DFT results

(001) β-TaNO surface [P21/c, monoclinic], 10.3 Å film by TPSS → ionization energy 6.90 eV
indium(I) iodide (InI) [Cmcm, orthorhombic], (001)-oriented surface, 7.0 Å film by BLYP → ionization energy 4.99 eV
bismuth(III) telluride (Bi2Te3), antimony dopant on a tellurium site (Sb_Te) (6-fold site) in a sheet, 1 in 21 by HSE06 → ionization energy 5.70 eV
(010) BGaAlP3 surface [Imm2, orthorhombic], 7.2 Å film by revPBE+D3(BJ) → ionization energy 4.96 eV
(11-20) CuPt-ordered In2AsSb surface, 8.9 Å film by PBEsol → ionization energy 4.75 eV
CsKSe [F-43m], (110) surface, 11.3 Å film by revTPSS → ionization energy 3.25 eV
(11-20) CuPt-ordered Ga2PAs surface [R3m, rhombohedral], 8.0 Å film by revPBE → ionization energy 5.12 eV
wurtzite HgS [P63mc], (10-10) surface, 14.7 Å film by HSE06 → ionization energy 6.13 eV; vs measured: HgS (phase not stated): ionisation energy = 5.9 eV (photoelectric threshold)
AuCuO4F2 [C2, monoclinic], 2D slab, 1 layer by PBE+D3(BJ) → ionization energy 7.00 eV
(110) NaAgO surface [F-43m, cubic], 9.9 Å film by r2SCAN → ionization energy 3.34 eV
zinc(II) selenide (ZnSe), (110)-oriented surface, 6.0 Å film by r2SCAN → ionization energy 5.94 eV; vs measured: ionisation energy = 6.82 eV ((110) face)
(11-20) CsKBr2 surface [P-3m1, trigonal], 9.4 Å film by PBEsol → ionization energy 5.76 eV
Ge2SSe [P21/m, monoclinic], 2D slab, 2 layers by HSE06@PBE → ionization energy 4.98 eV; vs measured: Ge2SSe (alloy, Pnma): ionisation energy = 5.6 eV (XPS)
(11-20) wurtzite aluminum antimonide surface [P63mc, hexagonal], 10.9 Å film by PBE0@PBE → ionization energy 5.63 eV; vs measured: AlSb (F-43m): ionisation energy = 5.2 eV
BiSbTe3 [P2/m, monoclinic], 2D slab, 2 layers by r2SCAN+D4 → ionization energy 4.87 eV
(010) M'-lutetium tantalate surface [P2/c, monoclinic], 5.4 Å film by PBE → ionization energy 7.79 eV
lithium nitride hydride (Li4NH) [I41/a, tetragonal], (001)-oriented surface, 9.8 Å film by PBEsol → ionization energy 2.45 eV
(10-10) In6AsP2Sb3 surface [P31m, trigonal], 20.1 Å film by B3LYP+D4 (remark: doubtful: the step to a band edge, which was taken from another method's bands, may not hold here) → ionization energy 4.87 eV
Sb2STe2 [R3m, rhombohedral], 2D slab, 1 layer by HSE06 (remark: doubtful) → ionization energy 5.04 eV
9R-ZnS [R3m], (11-20) surface, 7.5 Å film by PBE → ionization energy 6.10 eV; vs measured: ZnS (phase not stated): ionisation energy = 7.5 eV (photothreshold)
(100) AlGaN2 surface [Pca21, orthorhombic], 13.7 Å film by PBE → ionization energy 5.64 eV
Si3Ge2Sn [P3m1], (11-20) surface, 4.0 Å film, hydrogen-capped by HSE06@PBE → ionization energy 5.38 eV
Sn3SSe5 [Cm, monoclinic], 2D slab, 2 layers by HSE06@PBE (remark: doubtful) → ionization energy 6.38 eV
(010) InGaPAs surface [Pm, monoclinic], 6.1 Å film by HSE06@PBE → ionization energy 5.53 eV